Computed values

Q: What does r2SCAN give for gamma′-Ni3Al (Pm-3m) (+3.6% biaxial strain in the (110) plane, other dimensions held)?
A: The net magnetic moment is 0.23 μB/atom.
In the lab, unstrained Ni3Al (Pm-3m) shows a saturation moment per atom of 0.0563 μB (magnetization measurement).

Task: estimate the HSE06 result for ZrFe₄Au (F-43m) (biaxially strained by -1% in the (001) plane).
Answer: net magnetic moment 1.68 μB/atom

Q: What does HISS give for ZnCoP₂O₇ (P1)?
A: The net magnetic moment is 0.27 μB/atom.

Q: What does TPSS give for TiTaMnIr (F-43m)?
A: The net magnetic moment is 0.00 μB/atom.

Task: estimate the HSE06+D3(BJ) result for VSe₂ (P6₃mc).
Answer: net magnetic moment 0.34 μB/atom

Task: estimate the LDA+U result for MnSe (I-4m2).
Answer: net magnetic moment 0.00 μB/atom

Task: estimate the rMS-RPBEl result for LaCoNiAs2 (I-4m2) (-1% uniaxial strain along [001]) (remark: doubtful: it relaxed to a cell whose proportions differ from the given one's by over 8%).
Answer: net magnetic moment 0.34 μB/atom

Task: estimate the r2SCAN result for Fe3N2 (I4/mmm) (+1.5% uniaxial strain along [100], other dimensions held) (remark: not the ground state).
Answer: net magnetic moment 0.00 μB/atom

Task: estimate the WC result for TaFeCoSi (F-43m).
Answer: net magnetic moment 0.50 μB/atom

Task: estimate the N12 result for Ni3In (P63/mmc) (+4.5% biaxial strain in the (11-20) plane, other dimensions held).
Answer: net magnetic moment 0.09 μB/atom

Task: estimate the LDA result for Mo₂SSe₂Te (P3m1) (same cell size and shape as Hf₂SSe₂Te).
Answer: net magnetic moment 0.00 μB/atom

Task: estimate the HSE06 result for EuC₂ (I4/mmm) (biaxially strained by +3% in the (001) plane).
Answer: net magnetic moment 2.33 μB/atom
When unstrained EuC2 (C2/c) is measured, the saturation moment per atom is 2.233 μB (ceramic, 2.5 K, vibrating sample magnetometry up to 14 T).

Task: estimate the r2SCAN+rVV10 result for Ba₂SrMn₂O₈ (R-3m) (biaxially strained by +0.75% in the (0001) plane).
Answer: net magnetic moment 0.31 μB/atom

Q: What does PBEsol give for L12 Fe₃Ga (Pm-3m) (shear strain of +4.5% between the [001] and [110] directions)?
A: The net magnetic moment is 1.71 μB/atom.

Q: What does LDA give for GdIr₂Si₂ (I4/mmm)?
A: The net magnetic moment is 0.00 μB/atom.

Task: estimate the HSE06 result for HgMn₃SeTe₃ (P3m1) (same cell size and shape as HgZn₃SeTe₃).
Answer: net magnetic moment 1.88 μB/atom

Task: estimate the r2SCAN+rVV10 result for Sr₂MnZnO₂Se₂ (Cm).
Answer: net magnetic moment 0.00 μB/atom

Task: estimate the HSE06 result for Sr2MnCdO2Se2 (Cm).
Answer: net magnetic moment 0.00 μB/atom

Q: What does PBEsol give for V₄SiTe₈ (F-43m)?
A: The net magnetic moment is 0.31 μB/atom.

Q: What does PBEsol give for NaPVO₄ (I-4)?
A: The net magnetic moment is 0.43 μB/atom.

Task: estimate the LDA result for HfNbMn₂ (P4/mmm).
Answer: net magnetic moment 0.00 μB/atom

Q: What does rMS-RPBEl give for K₂MnF₂Cl₄ (I4/mmm)?
A: The net magnetic moment is 0.33 μB/atom.

Q: What does r2SCAN+rVV10 give for La₂InFeO₆ (R-3) (same cell size and shape as La₂GaFeO₆)?
A: The net magnetic moment is 0.50 μB/atom.

Q: What does r2SCAN-L give for MnNi₂Ga (P4/mmm) (same cell size and shape as MnIr₂Ga)?
A: The net magnetic moment is 1.20 μB/atom.
In the lab, unstrained MnNi2Ga (Fm-3m) shows a saturation moment per atom of 1 μB (bulk samples).

Task: estimate the r2SCAN result for Mg₂Sc₂MoWO₈ (C2/m) (at p = 5 GPa) (remark: not the ground state).
Answer: net magnetic moment 0.00 μB/atom

Q: What does AM05 give for tetragonal MnN (uniaxial strain ∥ [110]: -1.5%)?
A: The net magnetic moment is 0.00 μB/atom.

Task: estimate the LDA result for Fe₂PtPd (P4/mmm).
Answer: net magnetic moment 1.54 μB/atom

Q: What does r2SCAN+rVV10 give for MgMnSn (P4/nmm)?
A: The net magnetic moment is 0.00 μB/atom.

Task: estimate the r2SCAN result for Y2Mn2IrRuGe4 (C222).
Answer: net magnetic moment 0.62 μB/atom

Task: estimate the r2SCAN result for Cr2GaC (C2/m).
Answer: net magnetic moment 1.05 μB/atom

Task: estimate the optB88-vdW result for Hf₈CoRhZn₂ (I4/mmm).
Answer: net magnetic moment 0.04 μB/atom

Q: What does PBEsol give for MnPd2In (Fm-3m)?
A: The net magnetic moment is 1.04 μB/atom.